1. Nd2Ti2O7 (P21): r²SCAN0 (remark: of the electrons alone, at long wavelengths) refractive index 2.11, birefringence 0.0828
2. orthorhombic Ca2Ge: GGA-PBEsol cell volume per atom 27.0 Å³ per atom [experiment: Ca2Ge (P63mc): volume 31.39 Å³/atom (diffraction)]
3. monoclinic TiCl4 (P2_1/c): r²SCAN+rVV10 E_coh 3.92 eV/atom
4. PbCuAsS3 (Pmn21): GGA-PBEsol high-frequency relative permittivity 10.7
5. rutile NiF2 (P4_2/mnm): GGA-PBEsol longitudinal sound velocity 6.07 km/s, vT 2.93 km/s, Debye temperature (ΘD) 430 K [experiment: longitudinal speed of sound 6.147 km/s (rutile, 300 K, isotropic Hill average from single-crystal elastic constants, ultrasonic pulse), transverse speed of sound 3.088 km/s (rutile, 300 K, isotropic Hill average from single-crystal elastic constants, ultrasonic pulse), Debye temperature 459 K (single crystal, from elastic constants)]
6. pyrite-type ZnS2: MS2 cell length a 5.926 Å [experiment: a = 5.954 Å (pyrite, synthesized under high pressure)]
7. C15 ZrMo2 (Fd-3m): vdW-DF2 heat of formation -0.14 eV/atom [experiment: formation enthalpy -17.4 kJ/mol (powder, high-temperature direct synthesis calorimetry)]
8. IrSn2 (Fm-3m): PET-OMat (a learned potential that was trained on PBE), at its own relaxed structure and not DFT's cell volume per atom 22.2 Å³ per atom [experiment: volume 21.22 Å³/atom (diffraction)]